crystal, space group, case, functional, remark, result, experiment
Ba2CdO6Sb, Fm-3m, -, HSE06, doubtful: it includes the strain energy of another functional's geometry, formation energy from the elements -1.83 eV per atom, -
BiS2Sc, C2/c, uniaxial strain ∥ [010]: -1.6%, MACE-MPA-0 (machine-learned potential), without LO-TO splitting, highest optical phonon frequency at Γ 329 1/cm, -
CuHf2Sn, P4/mmm, -, HSE12s, -, volume per atom 19.5 Å³/atom, -
Pt2Si, Fm-3m, -, PBEsol, -, formation energy from the elements -0.74 eV per atom, "Pt2Si (I4/mmm): formation enthalpy = -190 kJ/mol, or -0.64 eV/atom (298.15 K, calorimetry)"
AuIn2, Fm-3m, -, PBEsol, -, intrinsic resistivity at 300 K 7.8 μΩ·cm, resistivity = 6.3 μΩ cm (273 K)
CsNaTe, F-43m, -, PBEsol, without LO-TO splitting, highest optical phonon frequency at Γ 94 1/cm, -
F6SbSc, R-3, -, PBEsol, -, lowest zone-center optical phonon frequency (negative if imaginary) 38.01 1/cm; average ε∞ 2.617; polarization-averaged long-wavelength refractive index 1.618; birefringence Δn (ne − no) 0.004, -
As2SnZn, R3m, -, r2SCAN+SOC, -, formation energy from the elements -0.22 eV per atom, "As2SnZn (I-42d): formation enthalpy = -58.6 kJ/mol, or -0.152 eV/atom"
AgGaSSe, I212121, -, GW (G0W0 from r2SCAN), -, calculated band-gap energy 1.89 eV, "AgGaSSe (alloy, I-42d): band gap = 2.33 eV (nanostructure, UV-vis absorption edge extrapolation)"
Ba3N2OZn, P4/mmm, -, r2SCANh, -, calculated band-gap energy 1.25 eV, -
Au2ClCsHRb3, Pm, -, HSE06, -, volume per atom 40.3 Å³/atom, -
V4GaGeC2, P-6m2, -, PET-OMat-S (machine-learned potential), -, volume per atom 12.0 Å³/atom, -
CoMo6Ru, Pm-3, -, optPBE-vdW, -, formation energy from the elements 0.07 eV per atom, -
Li2PdAl, F-43m, on the lattice of Li2PdIn, LDA, -, DOS within ~0.2 eV of EF 0.395 states/eV per atom; average electron speed at the Fermi level 8.084 10⁵ m/s, -
AgGeSn, F-43m, using the SnPtGe cell parameters, LDA, without LO-TO splitting, highest optical phonon frequency at Γ 169 1/cm, -
Au2GeMgS2Se2, C2, -, r2SCAN+D3(BJ), doubtful: it includes the strain energy of another functional's geometry, formation energy from the elements -0.55 eV per atom, -
Ni3WZn2, P4/mmm, -, HSE06, -, formation energy from the elements -0.10 eV per atom, -
Bi2K3LuO8, P-3m1, -, PBEsol, -, electron effective mass 0.36 m_e, -
ordered Nb0.2Ta0.8, I4/mmm, using the NbW4 cell parameters, PBEsol, -, e-ph resistivity at room temperature (I ∥ ab) 10.86 μΩ·cm; e-ph resistivity at room temperature (I ∥ c) 12.05 μΩ·cm; electron-phonon coupling strength λ 0.881; electron mean free path at room temperature 4.001 nm, -
AlGa2N4Sc, P2/m, -, PET-OMAD-S (machine-learned potential), -, formation energy from the elements -0.90 eV per atom, -
Ag2AuRbS2, C2/m, -, LDA, -, calculated band-gap energy 1.51 eV, -
AlN, R3m, -, vdW-DF-cx, -, calculated minimum direct band gap 4.186 eV, "AlN (F-43m): smallest direct gap = 5.93 eV (film, spectroscopic ellipsometry)"
AuI2In, C2/m, uniaxial strain ∥ [100]: -0.5%, B1WC, -, calculated band-gap energy 1.10 eV, -
β-Bi2O11Ti4, -, uniaxial strain ∥ [010]: -1%, HSE06, without LO-TO splitting, highest optical phonon frequency at Γ 918 1/cm, -
BaGa3La2, P4/mmm, -, r2SCAN, -, ρ 5.952 g/cm^3; ⟨dNN⟩ 3.284 Å; unit cell dimension a 3.872 Å; c 11.62 Å; average of the 8 shortest interatomic distances from the Ba site 3.557 Å, -
Ba4Cl4ISb, Cm, uniaxial strain ∥ [010]: +0.5%, r2SCAN, -, longest center-to-vertex distance in the Ba coordination polyhedron 3.790 Å, -
AuCuSn, I4/mmm, "+4.5% uniaxial deformation along [110], cell otherwise fixed", optB88-vdW, -, DOS within ~0.2 eV of EF 0.345 states/eV per atom; E_strain 11.12 meV per atom; uniaxial normal stress (compression negative) 3.731 GPa, -
Ca4AsP11, P1, -, r2SCAN, -, lowest zone-center optical phonon frequency (negative if imaginary) 60.97 1/cm; average ε∞ 9.271; polarization-averaged long-wavelength refractive index 3.045, -
Be4CdS4Se, I-4m2, -, MS2, doubtful: it includes the strain energy of another functional's geometry, formation energy from the elements -0.99 eV per atom, -
Ge2Si4Ti2V, C222, -, MACE-MPA-0 (machine-learned potential), -, lowest zone-center optical phonon frequency (negative if imaginary) 139.2 1/cm, -
Pt3Se4Te2, P-3m1, -, r2SCAN+rVV10, -, formation energy from the elements -0.41 eV per atom, -
Ga2In2S3Se, Cm, +1% (100) biaxial strain, HISS, -, calculated band-gap energy 2.01 eV, -